First-principles data

Compound  Symmetry  Case  Functional  Volume [Å³ per atom]  expt.
Mg4N  Pm-3m  -  PBE  17.2  -
GaPN2O  Cm  -  PBEsol  11.8  -
MgZnO2  R-3m  -  PET-OMat-S (machine-learned potential)  9.9  -
CoFe  Pmm2  (001) in-plane biaxial strain of -1%  MEAM (force field)  11.3  unstrained CoFe (Pm-3m): volume = 11.66 Å³/atom (diffraction)